Computed values

- Cr2BeO4 (space group Pnma): r2SCAN+U min ω_opt(Γ) over both magnetic orders 150 cm-1, zone-center phonon frequency shift due to spin-phonon coupling 38 cm-1
- MgIn2Se4 (space group P21/m): HSE06 theoretical energy gap 1.90 eV
- Zr2Ge (space group I4/mcm): r2SCAN ρ 7.05 g cm⁻³, decomposition energy ΔEd (compound minus competing phases) -25 meV per atom, E_coh 5.89 eV atom⁻¹, Fermi-level density of states 0.45 per eV per atom
- K2PdP2 (space group Cmcm): r2SCAN theoretical energy gap 0.00 eV
- Na3K7Cl10 (space group Cmmm): r2SCAN theoretical energy gap 5.57 eV
- LaPd2Si2 (space group I4/mmm): r2SCAN bulk resistivity at room temperature 17.8 μΩ·cm
- Pb6O10B3F (space group Pbcm): r2SCAN net magnetic moment μ 0.00 Bohr magnetons per atom
- Tl2IBr (space group P4/mmm): r2SCAN+rVV10 theoretical energy gap 2.04 eV
- MoO3 (space group R3m): r2SCAN+D4 volume 14.1 Å³ per atom [lab value: MoO3 (Pnma): volume 12.69 Å³/atom (diffraction)]
- CaBrCl (space group Pbca): G0W0 with spin-orbit coupling theoretical energy gap 7.71 eV
- Sn2Rb3F7 (space group Fmm2): r2SCAN, of the electrons alone, at long wavelengths optical refractive index 1.547, birefringence Δn 0.012
- Be4Ru4LaCa (space group P4/mmm): r2SCAN+rVV10 net magnetic moment μ 0.00 Bohr magnetons per atom